We ran r²SCAN+D3(BJ) on CuS2C2O6F6 (No. 2) (ε_[010] = -1.5%, uniaxial) and found that its maximum site-projected spin moment is 0.743 Bohr magnetons, its E(ε) − E(0) is 0.629 meV/atom and its axial stress under uniaxial loading (tensile positive) is -0.540 GPa.

We ran HSE06 hybrid DFT on La2NiO4 (No. 139) (remark: not the ground state) and found that its maximum site-projected spin moment is 1.716 Bohr magnetons. When La2NiO4 (P42/ncm) is measured, the ordered moment is 1.7 μB (for Ni, roughly).

When Sr2LuFeO6 (Fm-3m) is calculated with mBJ (remark: not the ground state), the maximum site-projected spin moment is 2.433 Bohr magnetons.

When Sr2CuF6 (Cmce) is calculated with HSE06 hybrid DFT, the maximum site-projected spin moment is 0.804 Bohr magnetons.

We ran BLYP on V2Ti2O7 (Fd-3m) and found that its maximum site-projected spin moment is 1.922 Bohr magnetons.

We ran r2SCAN meta-GGA on Cr4PdAlS8 (No. 216) (all spins aligned parallel) and found that its maximum site-projected spin moment is 2.814 Bohr magnetons.

When VGeO4 (I-4) is calculated with optB86b-vdW, the maximum site-projected spin moment is 0.903 Bohr magnetons.

We ran HISS on HfV2SnS8 (No. 10) and found that its maximum site-projected spin moment is 1.733 Bohr magnetons.

We ran HSE06 hybrid DFT on wolframite-type NiMoO4 (No. 13) ((001) plane strained biaxially by -3%, remaining dimensions unchanged) and found that its maximum site-projected spin moment is 1.700 Bohr magnetons, its E(ε) − E(0) is 24.71 meV/atom and its mean in-plane normal stress in the tension-positive convention is -12.96 GPa. Measurements on unstrained NiMoO4 (C2/m) find an ordered moment of 1.62 μB (for Ni, 1.5 K, neutron powder diffraction).

We ran DFT-LDA on rhombohedral CrCl3 and found that its maximum site-projected spin moment is 3.124 Bohr magnetons. Experimentally, it has an ordered moment of 2.86 μB (for Cr, at 5.5 K, by neutron diffraction, on a single crystal).

When Cd2FeHgTe4 (No. 25) (ε_[010] = +0.75%, uniaxial) is calculated with HSE06 hybrid DFT, the maximum site-projected spin moment is 3.635 Bohr magnetons, the E(ε) − E(0) is 0.253 meV/atom and the axial stress under uniaxial loading (tensile positive) is 0.321 GPa.

When NpNi2Si2 (No. 139) (biaxially strained by +1.5% in the (110) plane) is calculated with PBEsol+SOC, the maximum site-projected spin moment is 3.027 Bohr magnetons and the maximum absolute local orbital moment is 3.210 Bohr magnetons.

When VNi2Te6 (No. 12) is calculated with HSE12s, the maximum site-projected spin moment is 2.020 Bohr magnetons.

We ran N12 on CsVCl3 (P63/mmc) (+1% biaxial strain in the (0001) plane) (remark: doubtful: the run may have ended in a false, metastable or unconverged electronic or spin state) and found that its maximum site-projected spin moment is 1.948 Bohr magnetons, its E(ε) − E(0) is 0.185 meV/atom and its mean in-plane normal stress in the tension-positive convention is 0.252 GPa. Experiment gives unstrained CsVCl3 (CsNiCl3 type, P63/mmc) an ordered moment of 1.97 μB (for V).

We ran revPBE0 on GdLiS2 (No. 166) (lattice fixed to that of GdInS2) and found that its maximum site-projected spin moment is 6.862 Bohr magnetons.

We ran HSE06 hybrid DFT on Cs2LiCrH6 (No. 164) (AFM, alternating (0001) planes) and found that its maximum site-projected spin moment is 2.125 Bohr magnetons.

We ran SCAN on CdMnS2 (No. 8) (biaxially strained by -1% in the (100) plane) and found that its maximum site-projected spin moment is 4.286 Bohr magnetons.

We ran GGA-PBEsol on Ba3IrO6 (No. 12) (biaxially strained by -2.4% in the (010) plane) (remark: doubtful: two programs disagree under PBEsol) and found that its maximum site-projected spin moment is 1.489 Bohr magnetons and its E(ε) − E(0) is 10.37 meV/atom.

When NaLi2CrO4 (No. 121) is calculated with r²SCAN+rVV10, the maximum site-projected spin moment is 0.974 Bohr magnetons.

We ran HSE06 hybrid DFT on CrPt2In (No. 123) ((001) plane strained biaxially by +2.4%, remaining dimensions unchanged) (remark: doubtful: the run may have ended in a false, metastable or unconverged electronic or spin state) and found that its maximum site-projected spin moment is 3.814 Bohr magnetons.

We ran r2SCAN meta-GGA on Cr4CoGaS8 (No. 216) and found that its maximum site-projected spin moment is 2.952 Bohr magnetons.

When Th3P4-type U3Sb4 (biaxially strained by +0.8% in the (111) plane) is calculated with GGA-PBEsol, the maximum site-projected spin moment is 1.864 Bohr magnetons, the E(ε) − E(0) is 1.418 meV/atom and the mean in-plane normal stress in the tension-positive convention is 1.115 GPa. In experiments on unstrained U3Sb4 (Th3P4 type, I-43d), the ordered moment is 2.36 μB (for U, U5-6 sites, net moment along [001]).

We ran HSEsol on MnSb (No. 63) and found that its maximum site-projected spin moment is 3.825 Bohr magnetons. As measured, MnSb (P63/mmc) has an ordered moment of 3.3 μB (powder, for Mn, 293 K, form factor extrapolated to H = 0, neutron diffraction).

We ran HSE06 hybrid DFT on CoIn2TiO6 (R3) (+1.5% biaxial strain in the (0001) plane) and found that its maximum site-projected spin moment is 2.711 Bohr magnetons.

We ran r²SCAN+rVV10 on CrSBr (No. 59) (lattice fixed to that of CrSCl) and found that its maximum site-projected spin moment is 3.020 Bohr magnetons. Measurements on unstrained CrSBr (orthorhombic FeOCl-type, Pmmn) find an ordered moment of 3.09 μB (for Cr, 1.8 K, neutron powder diffraction).

When W3VSe8 (P-6m2) (-0.8% biaxial strain in the (10-10) plane) is calculated with MS0, the maximum site-projected spin moment is 1.116 Bohr magnetons.

We ran HSE06 hybrid DFT on CaLa2RhO6 (No. 148) (biaxially strained by -1.5% in the (0001) plane) and found that its maximum site-projected spin moment is 0.745 Bohr magnetons.

When Sr2IrO4 (No. 123) is calculated with HSE06 hybrid DFT, the maximum site-projected spin moment is 1.764 Bohr magnetons. In the lab, Sr2IrO4 (I41/acd) shows an ordered moment of 0.208 μB (for Ir, at 4 K, by neutron diffraction, on a single crystal).

We ran HSE12s on PbMnWO6 (No. 149) (up-up-down-down magnetic structure) and found that its maximum site-projected spin moment is 3.104 Bohr magnetons.

We ran r²SCAN+SOC on Cs2NaCrF6 (No. 225) and found that its maximum site-projected spin moment is 2.840 Bohr magnetons and its maximum absolute local orbital moment is 0.025 Bohr magnetons.

When C8H20AsLiO4 (C2/c) (at 6 GPa) is calculated with mTASK, the maximum site-projected spin moment is 0.841 Bohr magnetons.

When C16H24F4CuN2 (No. 5) is calculated with r2SCAN meta-GGA, the maximum site-projected spin moment is 0.747 Bohr magnetons.